Calculated properties

At the r²SCAN level, the Y-Pd-Pb compound Y₂Pd₂Pb (P4/mbm, No. 127) shows a lattice constant a of 7.785 Å, a lattice constant c of 3.714 Å, a density of 8.822 g/cm³, a mean distance to the nearest neighbour of 2.872 Å and a shortest distance between two atoms of 2.746 Å. Measurements on it find a = 7.726, c = 3.678 Å (diffraction).

According to LDA, the (100) surface of C54 TiSi2 (Fddd) (3.6 Å film) (remark: doubtful: it includes the strain energy of another functional's geometry) has a surface energy of 2.28 J/m2.

At the GGA-PBE level, a neutral vacant O site (site 4 of 6) in MgZn₂O₃ (magnesium zinc oxide) (Cm, No. 8) (36-atom cell, from the pure elements) shows a formation energy of 3.72 eV.

According to r²SCAN, the (001) surface of PdAu2 (I4/mmm) (12.1 Å film) has a surface energy of 1.15 J/m2.

According to GGA-PBEsol, a neutral vacant Na site in KNaTiO₃ (potassium sodium titanium oxide) (C2/c, No. 15) (36-atom cell) has a mean outward shift of the defect site's first shell of neighbours of 0.064 Å and a largest shift of a host atom of 0.262 Å.

At the GGA-PBE level, the (010) surface plane of WMoSi₄ (tungsten molybdenum silicide) (Cmmm, No. 65) (15.7 Å film) shows a work function of 4.46 eV.

According to GFN1-xTB (tight binding), SiGe (P1, No. 1) has a calculated widest gap near the Fermi level of 0.245 eV and a calculated gap between filled and empty levels of 0.245 eV. When Si0.5Ge0.5 (alloy, amorphous) is measured, the optical gap is 1.45 eV (film, hydrogenated a-Si,Ge:H, about 50 at.% Ge, glow discharge, Tauc plot).

At the SevenNet-l3i5 (machine-learned potential) level, the (100) surface plane of HfTiN (hafnium titanium nitride) (Pmn2₁, No. 31) (6.2 Å film) shows a surface energy of 1.58 J/m2.

According to LDA, a sheet of 1T-TiTe2 (P-3m1) (3 layers) has a density of states within about 0.2 eV of the Fermi level of 0.472 states/eV per atom.

At the LDA level, Nb5Te4 (I4/m) shows a density of states within about 0.2 eV of the Fermi level of 0.584 states/eV per atom.

According to HSE, the (001) magnesium monoxide surface (10.6 Å film) has an ionization energy of 6.37 eV. Experiment gives MgO (Fm-3m) an ionisation energy of 6.7 eV (MIES).

At the HSE level, BaSrMnSnO₆ (P3m1, No. 156) shows a largest spin moment on one atom of 3.038 μB.